Q: What does DFT-PBEsol give for Mg2SnGeO6 in R3 (under uniaxial strain of -1.6% in the [1-100] direction)?
A: The electron effective mass m* is 0.31 mₑ.

Q: What does DFT-HSE06 give for MgZnO2 in Cmmm?
A: The theoretical electronic band gap is 3.8 eV.
When Mg0.5Zn0.5O (alloy) is measured, the band gap is 4.5 eV (film).

Task: estimate the DFT-PBE result for ordered MnS0.5Se0.5 in P2_1/m (remark: doubtful).
Answer: heat of formation -0.5 eV atom⁻¹

Q: What does r2SCAN+D3(BJ) give for trigonal Se in P3121 (+1% uniaxial strain along [11-20]) (remark: doubtful)?
A: The mh* (harmonic average over directions) is 0.388 mₑ.
As measured, unstrained Se (trigonal, P3121) has a hole mass of 1.4 m_e (density-of-states).

Q: What does DFT-r2SCAN give for MnTe in P6_3/mmc (external pressure of 6 GPa)?
A: The theoretical electronic band gap is 0.0 eV.
Measurements on MnTe (P63/mmc) find a band gap of 1.3 eV (roughly, an indirect gap, at liquid-helium temperature, on a bulk sample).

Q: What does rSCAN give for fluorite-type PtAl2?
A: The electronic DOS in a window of about ±0.2 eV centered on the Fermi energy is 0.374 states/eV per atom and the avg. Fermi velocity vF is 10.37 10⁵ m/s.

Task: estimate the DFT-PBEsol result for Co3In2Te2 in R-3m (ferromagnetic (0001) planes stacked antiferromagnetically).
Answer: cell volume per atom 18 Å³ per atom

Task: estimate the DFT (LDA) result for wurtzite LiI.
Answer: average ε∞ 3.211, long-wavelength refractive index n∞ averaged over polarisation directions 1.792 and linear birefringence (e-ray index minus o-ray index) 0.011
As measured, LiI (Fm-3m) has an electronic permittivity of 3.8 (tabulated) and a refractive index of 1.96 (at 470 nm, Eu-activated).